Simulation summary

Calculations on cubic CaLaAuGa in F-43m with MS-PBEl yield an average volume per atom of 25.6 Å³/atom.

With PBEsol, we obtain for orthorhombic Sc2Si in Cmcm an average volume per atom of 19.8 Å³/atom.

With HSE06, we obtain for LiAgZnSiSe4 in I-4 an average volume per atom of 23.5 Å³/atom.

With rSCAN, we obtain for tetragonal MoRu3Al2 in P4/mmm an average volume per atom of 13.7 Å³/atom.

With LAK, we obtain for rhombohedral RbInS2 in R-3m an average volume per atom of 26.0 Å³/atom. Measurements on RbInS2 (C2/c) find a volume of 29.33 Å³/atom (diffraction).

Calculations on hexagonal SrAg5 in P6/mmm (biaxially strained by +1.5% in the (11-20) plane) with SCAN+rVV10 yield an average volume per atom of 21.4 Å³/atom. Experiment gives unstrained SrAg5 (P6/mmm) a volume of 21.29 Å³/atom (diffraction).

Calculations on trigonal HfV2SiC4 in P3m1 with HSE06 yield an average volume per atom of 12.1 Å³/atom.

With PBEsol, we obtain for cubic Co4Ti3Al in Im-3m an average volume per atom of 12.3 Å³/atom.

With HSE06, we obtain for PtSi2 in Pnnm an average volume per atom of 15.8 Å³/atom.

Calculations on orthorhombic ZnBiI in Cmcm (uniaxially strained by -0.8% along [001]) with MACE-MPA-0+D3(BJ) (machine-learned potential) yield an average volume per atom of 34.2 Å³/atom.

With r2SCAN, we obtain for tetragonal CaCdF4 in I4_1/amd an average volume per atom of 13.2 Å³/atom.

With N12, we obtain for tetragonal ordered Si1.5Ge0.5C in I-4m2 (biaxially strained by +1.5% in the (100) plane) an average volume per atom of 12.6 Å³/atom.